Calculations on rhombohedral ordered AlP0.5Sb0.5 (R3m) ((0001) biaxial strain, ε = +1%) with AM05 yield an E_strain of 2.036 meV/atom and an average in-plane stress (tensile positive) of 1.332 GPa.

With r2SCAN+D3(BJ), we obtain for yellow InI3 ((001) biaxial strain, ε = -1.5%) an E_strain of 0.855 meV/atom and an average in-plane stress (tensile positive) of -0.202 GPa.

Calculations on ilmenite-type LiTaO3 (R-3) with revTPSS yield a directionally averaged hole effective mass (harmonic mean) of 1.642 mₑ.

Calculations on tetragonal LaBiAl2O6 (I-42m) with PET-OMat-S (machine-learned potential) yield a lowest zone-center optical phonon frequency (negative if imaginary) of -120.6 cm-1.

Calculations on zinc-blende CdSe (F-43m) with r2SCAN+D4 yield a VRH shear modulus G of 14.94 GPa, an E_VRH of 40.98 GPa, an elastic modulus C11 of 64.23 GPa, an elastic modulus C12 of 47.76 GPa and an elastic modulus C44 of 22.24 GPa. As measured, CdSe (F-43m) has a Young's modulus of 53 GPa (film, on GaSb (211)B substrate, nanoindentation). As measured, CdSe (P63mc) has a shear modulus of 15.3 GPa.

Calculations on CuPt-ordered GaP0.5As0.5 with DFT-LDA yield a formation energy of -0.37 eV per atom.

Calculations on a two-dimensional (2D) nanosheet of ReSSe with PET-OMat-S (machine-learned potential) yield a formation energy of -0.20 eV per atom.

Calculations on a sheet of GeSb2Se4 with RPBE+SOC yield a formation energy of -0.18 eV per atom.

With AM05, we obtain for WC-type NbN an electronic DOS g(EF) of 0.115 states/eV per atom.

With DFT (PBEsol), we obtain for tetragonal Ba2HfTe4 (I4/mmm) ((001) biaxial strain, ε = +1.6%) a volume of 38.0 Å³ per atom.

With DFT (PBE), we obtain for hexagonal NbP (P6_3/mmc) (initial structure: NiAs type) (remark: doubtful: it includes the strain energy of another functional's geometry) a formation energy of -0.97 eV per atom.

Calculations on trigonal B2AlAs3 (P3m1) with DFT (PBEsol) yield a volume of 16.3 Å³ per atom.

Calculations on hexagonal InTe (P-6m2) with PBEsol+D3(BJ) yield a volume of 32.5 Å³ per atom. In experiments on InTe (Fm-3m), the volume is 29.22 Å³/atom (diffraction).

Calculations on wurtzite BP (P6_3mc) with DFT (PBEsol) yield a VRH shear modulus G of 163.8 GPa, an E_VRH of 371.8 GPa, an elastic modulus C11 of 412.7 GPa, an elastic modulus C12 of 63.33 GPa and an elastic modulus C13 of 28.20 GPa. In experiments on BP (F-43m), the shear modulus is 136 GPa and the Young's modulus is 362 GPa (polycrystal, nanoindentation).

With SevenNet-0 (machine-learned potential), we obtain for PdPtSeTe (Pmm2) a VRH shear modulus G of 11.36 GPa, an E_VRH of 32.65 GPa, a ν_VRH of 0.437, a longitudinal sound velocity vl (polycrystalline) of 3.424 km/s, a transverse elastic wave velocity in the polycrystal of 1.148 km/s and a θD from the mean sound velocity of 133.9 K.

Calculations on hexagonal LiO (P63/mmc) (+1% uniaxial strain along [11-20]) with DFT (PBE) yield a theoretical band gap of 2.24 eV. Experiment gives unstrained LiO (P63/mmc) an optical gap of 3.0 eV (powder, 295 K, UV/Vis diffuse reflectance).

With DFT-LDA, we obtain for rhombohedral YAl3O6 (R3) (uniaxial strain ∥ [0001]: -1.2%) a volume of 9.3 Å³ per atom.

Calculations on Cs6OCl4 (R-3c) (+1% biaxial strain in the (0001) plane) with HSE06@PBE yield a theoretical direct band gap of 3.303 eV.

With DFT (PBEsol), we obtain for TaN (P63/mmc) a volume of 10.5 Å³ per atom. When it is measured, the volume is 9.89 Å³/atom (diffraction).

With AM05, we obtain for Co2Ni3Cu2 (R3m) (-3% biaxial strain in the (0001) plane, other dimensions held) a near-Fermi-level density of states (DOS, window half-width ≈ 0.2 eV) of 0.967 states/eV per atom, a DOS spin polarization near EF of -61.97 % and a largest atomic spin magnetic moment of 1.658 Bohr magnetons.

With DFT (PBE), we obtain for rhombohedral ordered InP0.5As0.5 (R3m) a density of 4.973 g/cm3, an average nearest-neighbor distance of 2.608 Å, a lattice constant a of 4.294 Å, a c of 21.05 Å and a closest interatomic contact involving indium of 2.584 Å.

With PET-MAD-S 1.6 (machine-learned potential), we obtain for cubic Cs4SnS4 (P-43m) a volume of 38.4 Å³ per atom.

Calculations on monoclinic InGa2AsSb2 (Cm) (uniaxial strain ∥ [100]: +2.4%) with DFT (PBEsol) yield an E_strain of 4.298 meV/atom and an axial stress under uniaxial loading (tensile positive) of 2.067 GPa.

With rev-vdW-DF2, we obtain for tetragonal CsPbFBr2 (P4/mmm) (uniaxial strain ∥ [110]: -2.25%) a volume of 35.6 Å³ per atom.